DFT results

Task: estimate the PBE+D3 result for AlGa₂N₂Sb (I4̄m2).
Answer: density of states within about 0.2 eV of the Fermi level 0.323 states/eV per atom

As measured, unstrained MgWO4 (P2/c) has a volume of 10.98 Å³/atom (diffraction).
Task: estimate the AM05 result for wolframite-type magnesium wolframate ((100) in-plane biaxial strain of +0.8%).
Answer: volume 11.2 Å³ per atom

Q: What does r2SCAN+rVV10 give for Bi₂MnSe₂Te₂ (R3m) ((0001) in-plane biaxial strain of +2%)?
A: The net magnetic moment is 0.71 μB per atom.

Q: What does SCAN give for Hf₅CN₄ (I4/m)?
A: The density of states within about 0.2 eV of the Fermi level is 0.257 states/eV per atom.

Q: What does DFT (LDA) give for WSSe (P3̄m1)?
A: The volume is 18.2 Å³ per atom.

Task: estimate the DFT (PBEsol) result for a 2D sheet of Cr₃InO₄Cl₄.
Answer: hole mass (harmonic mean over directions) 0.814 m_e and largest spin moment on one atom 2.852 μB

Q: What does DFT (PBEsol) give for InPd (Pm3̄m) (-1.5% axial strain in the [001] direction)?
A: The density is 10.73 g/cm³, the mean distance to the nearest neighbour is 2.812 Å, the shortest distance from Pd to its first shell of neighbours is 2.812 Å, the longest distance from Pd to its first shell of neighbours is 2.812 Å and the mean transverse strain is 0.676 %.

Task: estimate the DFT (r2SCAN) result for AlIn₂AsSb₂ (Imm2) (+3.6% biaxial strain parallel to (100), zero out-of-plane strain).
Answer: mean distance to the nearest neighbour 2.692 Å, shortest distance from Al to its first shell of neighbours 2.595 Å and longest distance from Al to its first shell of neighbours 2.746 Å

Q: What does hybrid DFT (HSE06) give for ZnHgCdTe₃ (P3m1)?
A: The calculated band gap is 0.50 eV.

Task: estimate the PET-OMAD-S (machine-learned potential) result for SnGeSiN₄ (Pm) ((001) in-plane biaxial strain of -1%).
Answer: energy relative to the unstrained cell 2.347 meV/atom and mean in-plane stress, positive in tension -2.888 GPa

Q: What does DFT (PBEsol) give for SnCoAu₂ (P6̄m2) (remark: not the ground state)?
A: The density is 12.26 g/cm³, the mean distance to the nearest neighbour is 2.645 Å, the lattice constant a is 3.795 Å, the lattice constant c is 6.204 Å and the mean distance from the Co site to its 6 nearest neighbours is 2.603 Å.

Q: What does GLLB-SC give for pentafluorophosphorane (PF₅) (P6₃/mmc) (+6.75% shear deformation between [11̄00] and [0001])?
A: The mean electron effective mass is 0.87 electron masses.

Task: estimate the DFT (PBEsol) result for ZnCd₄Se₅ (I4̄m2) (+0.8% axial strain in the [001] direction).
Answer: volume 27.0 Å³ per atom

In the lab, Te (P3121) shows a bulk modulus of 23.02 GPa (hexagonal).
Task: estimate the DFT (LDA) result for Te (P3121).
Answer: bulk modulus 41 GPa

Task: estimate the DFT (PBEsol) result for Al₂GaScN₄ (Cm) (P = 10 GPa).
Answer: hole mass (harmonic mean over directions) 1.985 m_e

Task: estimate the DFT (PBE) result for Al₂GaP₃ (Cm) (+1.5% axial strain in the [001] direction).
Answer: volume 21.1 Å³ per atom

Task: estimate the DFT (PBEsol) result for Zr₃HfO₈ (P4̄2m).
Answer: lattice constant a 5.060 Å, lattice constant c 5.165 Å, density 7.284 g/cm³ and mean distance to the nearest neighbour 2.066 Å

Task: estimate the rigid-ion Morse (force field) result for cubic BaTiO3 (Pm-3m) (+1% biaxial strain in the (001) plane).
Answer: energy relative to the unstrained cell 1.610 meV/atom and mean in-plane stress, positive in tension 1.985 GPa

Task: estimate the DFT (r2SCAN) result for magnesium titanium trioxide (MgTiO₃) (R3m).
Answer: hole mass (harmonic mean over directions) 1.458 m_e

Q: What does DFT (LDA) give for MgSn₃O₄ (P4mm) (remark: doubtful: it includes the strain energy of another functional's geometry)?
A: The formation energy is -1.58 eV per atom.

As measured, Cr2NiS4 (monoclinic, C2/m) has an ordered moment of 2 μB (for Cr, neutron diffraction).
Q: What does DFT (LDA) give for Cr₂NiS₄ (Fd3̄m)?
A: The density of states within about 0.4 eV of the Fermi level is 0.577 states/eV per atom, the spin polarisation near the Fermi level is 52.65 % and the largest spin moment on one atom is 2.212 μB.

Q: What does DFT (PBEsol) give for Fe2PtNi (Pmm2) (-1.5% biaxial strain in the (010) plane)?
A: The longest distance from Fe to its first shell of neighbours is 2.624 Å and the strain normal to the (010) plane is 1.058 %.

Task: estimate the DFT (PBE) result for NiCr₄Zr₉ (P6₃/mmc).
Answer: lattice constant a 8.707 Å and lattice constant c 8.015 Å

Q: What does DFT (PBEsol) give for Al₅ScN₆ (C2/m) (-1% axial strain in the [010] direction) (remark: without LO-TO splitting)?
A: The highest zone-center phonon frequency is 759 cm⁻¹.